When BeGeSb2 in I-42d is calculated with GGA-PBEsol (remark: doubtful: the gap is so narrow that the bands may be crossed or inverted), the calculated min. direct gap is 0.433 eV. We ran HSE on Cd3Be2STe4 in Imm2 (at 4 GPa) and found that its calculated VBM–CBM gap is 2.0 eV. When Ti3Ru2In3 in P-62m is calculated with GGA-PBEsol, the ΔH_f is -0.3 eV/atom. When SrCsH2F in P4/mmm (+3% biaxial strain in the (001) plane, other dimensions held) is calculated with OFR2, the calculated min. direct gap is 2.973 eV. We ran r²SCAN on MgZnS2 in I-42d and found that its unit-cell parameter a is 5.538 Å, its lattice parameter c is 11.01 Å, its mass density is 3.026 g/cm3 and its mean nearest-neighbour distance is 2.369 Å. When In3Na3SeS5 in P31m is calculated with evGW0@r2SCAN, the calculated min. direct gap is 3.233 eV. We ran PET-OMAD-S (machine-learned potential) on Bi4Sr3BaCs4 in I-42m and found that its bulk modulus K is 13 GPa. When TeO3 in P6322 is calculated with r²SCAN (remark: without LO-TO splitting), the maximum zone-center phonon frequency (no LO-TO splitting) is 814 1/cm. We ran DFT-LDA on RhRuBa2Ge2 in P-4m2 and found that its ΔH_f is -0.6 eV/atom. When ZnO (-3% biaxial strain in the (10-10) plane) is calculated with DD-PBE0, the calculated VBM–CBM gap is 3.0 eV. In experiments on unstrained ZnO (P63mc), the band gap is 3.37 eV (powder, 10 K, photoluminescence). We ran SevenNet-0 (machine-learned potential) on In2SrO4 in Ama2 and found that its ΔH_f is -1.8 eV/atom. When GaSc2Y3N6 in C2/m is calculated with MACE-MPA-0 (machine-learned potential), the minimum optical phonon frequency ω_min at the Γ point (imaginary modes negative) is -208.6 1/cm. We ran r²SCAN on PbGe8Si3 in P3m1 (+2.25% shear strain between [1-100] and [11-20]) and found that its minimum optical phonon frequency ω_min at the Γ point (imaginary modes negative) is 33.47 1/cm. We ran GGA-PBEsol on GeSnO3 in R-3c and found that its hole effective mass (harmonic mean over directions) is 1.259 m_0. We ran MACE-MPA-0 (machine-learned potential) on TaIrTiAl in F-43m (remark: not the ground state) and found that its ΔH_f is -0.5 eV/atom. When GeS in Cmcm is calculated with rVV10, the DOS within ~0.2 eV of E_F is 0.112 states/eV per atom. We ran OFR2 on Zn4NiLu in P-6m2 and found that its cell volume per atom is 15 Å³/atom. When Ta3Ti in P4/mmm is calculated with GGA-PBEsol, the DOS within ~0.2 eV of E_F is 1.614 states/eV per atom, the average Fermi velocity is 4.145 10⁵ m/s, the direction-averaged Drude plasma frequency is 7.567 eV, the unscreened plasma energy in the basal plane is 7.436 eV, the c-axis Drude plasma frequency is 7.823 eV and the orientationally averaged ρλ figure of merit is 4.452 10⁻¹⁶ Ω m². When SiS2 in Fdd2 is calculated with r²SCAN, the mass density is 1.988 g/cm3, the mean nearest-neighbour distance is 2.137 Å, the lattice parameter b is 21.99 Å and the Si–neighbour distance averaged over the 4 closest atoms is 2.140 Å. In the lab, SiS2 (orthorhombic, Ibam) shows a density of 2.02 g/cm³. We ran GGA-PBEsol on TiMg6O8 in Fm-3m (+0.75% uniaxial strain along [001]) and found that its calculated VBM–CBM gap is 3.6 eV. When LuLiC2O6 in R-3 (+2.4% uniaxial strain along [0001]) is calculated with rMS-RPBEl, the calculated min. direct gap is 5.369 eV. When Zn10AuPd in C2/m is calculated with r²SCAN, the cell volume per atom is 14 Å³/atom. We ran GW (G0W0@HSE06) on SrCaAuAs in F-43m (on the lattice of SrCaAuSb) and found that its calculated VBM–CBM gap is 0.7 eV. We ran GGA-PBEsol on AlPO4 in Cmmm and found that its minimum optical phonon frequency ω_min at the Γ point (imaginary modes negative) is 190.7 1/cm, its κ_l,avg (300 K) is 56.06 W/mK and its mean phonon thermal conductivity κ_ph at room temperature, excluding phonon-isotope scattering is 56.24 W/mK. When RhYTe in F-43m (-0.8% biaxial strain in the (111) plane) is calculated with TM, the cell volume per atom is 22 Å³/atom. When HgAu2SiTe4 in I-42m is calculated with AM05 (remark: doubtful: it includes the strain energy of another functional's geometry), the ΔH_f is 0.0 eV/atom. When AlGa3NAs3 in Pm (-0.5% biaxial strain in the (001) plane) is calculated with r²SCAN, the calculated VBM–CBM gap is 0.0 eV. We ran RPA@r2SCAN on L10 IrTi and found that its ΔH_f is -0.9 eV/atom. We ran r²SCAN on AgYO2 in P63/mmc (at 12 GPa) and found that its volumetric strain is -8.477 %. We ran TASK on InVO4 in Cmcm (+0.75% biaxial strain in the (100) plane) and found that its calculated min. direct gap is 4.046 eV. When FrBr2 in C2/m is calculated with LAK, the hole effective mass (harmonic mean over directions) is 1.010 m_0. When MgTiIrGa in F-43m is calculated with RPA@r2SCAN (remark: doubtful: it includes the strain energy of another functional's geometry), the ΔH_f is -0.6 eV/atom.